Simulation summary

- orthorhombic VNbO4 [Imm2], neutral vanadium vacancy, 24-atom supercell: DFT-PBEsol density of states within about 0.4 eV of the Fermi level 0.309 states/eV per atom, spin polarisation near the Fermi level 70.50 %, net spin moment of the cell 2.979 μB, largest spin moment on one atom 0.766 μB
- GaTe, Sb-for-Te substitution in a sheet, substitution level 1/18: DFT-r2SCAN ionization energy 5.43 eV
- monoclinic Ga2AlNP2 [Cm]: DFT-PBE formation energy -0.44 eV per atom
- tetragonal Cs3BrI2 [P4/mmm]: DFT (LDA) (remark: doubtful: it includes the strain energy of another functional's geometry) formation energy -1.91 eV per atom
- 2H-SnS2, two-dimensional (2D) nanosheet, N = 4 layers: PBE+D3(BJ) mean distance to the nearest neighbour 2.580 Å, height between the outermost atoms 20.42 Å, mean spacing of the layers 5.820 Å
- TaS2, Nb-for-Ta substitution in a sheet, 8.33% Nb substitution: DFT-PBEsol height between the outermost atoms 3.156 Å, mean distance from the doped site to its 6 nearest neighbours 2.483 Å, change in area per atom 0.018 %
- (001) orthorhombic CoCu3 surface [Cmcm], 7.0 Å thick: DFT-PBEsol density of states within about 0.2 eV of the Fermi level 0.864 states/eV per atom, spin polarisation near the Fermi level -68.17 %, largest spin moment on one atom 1.670 μB
- SnSi3 [Pmn21]: DFT-PBEsol formation energy 0.09 eV per atom
- rhombohedral PbSnBr2I2 [R3m], neutral Br on the I site (next to 3 Sn), 24-atom supercell: DFT-PBE calculated widest gap near the Fermi level 2.057 eV, calculated gap between filled and empty levels 2.057 eV
- (001) orthorhombic Hf2ZrC3 surface [Immm], 9.8 Å thick: DFT-PBEsol surface energy 3.88 J/m²
- (100) β-GaAlO3 surface, 11.8 Å thick: DFT-PBE ionization energy 6.82 eV
- tetragonal AlPO4 [I-4], Si-for-Al substitution, 12.5% Si doping, -1.5% biaxial strain in the (001) plane: DFT-PBEsol lattice constant a 4.961 Å, lattice constant c 7.429 Å, mean distance from the doped site to its 4 nearest neighbours 1.640 Å, change in volume per atom -0.377 %
- CoCu [P-6m2]: DFT-PBE density of states within about 0.2 eV of the Fermi level 0.978 states/eV per atom, mean Fermi velocity 3.274 10⁵ m/s, spin polarisation near the Fermi level -65.55 %, largest spin moment on one atom 1.532 μB
- monoclinic Al7InP2As2Sb4 [Cm]: PBE+D3 electron effective mass 0.19 electron masses
- ε-InSe, two-dimensional (2D) nanosheet, N = 3 layers: DFT (LDA) electron affinity 5.10 eV; vs measured: InSe (layered, R3m): electron affinity 4.45 eV (few layers)
- hexagonal Ga2TeSe [P63mc]: r²SCAN+D3(BJ) lattice constant a 3.918 Å, lattice constant c 16.52 Å
- (110) Ge-I surface, 8.1-Å-thick slab passivated with hydrogen: DFT-PBE distance between the film's outermost nuclei other than H 6.004 Å, shortest distance between two atoms other than H 2.470 Å
- (100) orthorhombic WMo surface [Cmmm], 7.9 Å thick: DFT-PBEsol density of states within about 0.2 eV of the Fermi level 1.308 states/eV per atom
- cubic Mg2AgZn [Fm-3m]: PBE+D3(BJ) density of states within about 0.2 eV of the Fermi level 0.285 states/eV per atom, mean Fermi velocity 12.44 10⁵ m/s
- (110) tetragonal TiRhCoAl surface [P4mm], 4.2 Å thick: DFT-PBEsol mean distance to the nearest neighbour 2.422 Å, distance between the film's outermost nuclei 2.381 Å, shortest distance between two atoms 2.345 Å
- orthorhombic PtSi [Pnma], (001) surface, 8.9 Å film: MACE-MPA-0 (machine-learned potential) surface energy 1.38 J/m²
- (0001) beta-Si3N4 surface, 7.2 Å thick: RPBE+D3 electron affinity 3.54 eV; vs measured: Si3N4 (amorphous): electron affinity 2.1 eV
- (11-20) hexagonal AgAuIn2O4 surface [P-6m2], 4.9 Å thick: DFT-PBEsol electron affinity 4.63 eV
- tetragonal CsPbBr2Cl [P4/mmm]: DFT-r2SCAN density 4.430 g/cm³, mean distance to the nearest neighbour 3.144 Å, lattice constant a 5.955 Å, lattice constant c 5.659 Å, mean distance from Cl to its 2 nearest neighbours 2.829 Å, mean distance from Br to its 2 nearest neighbours 2.978 Å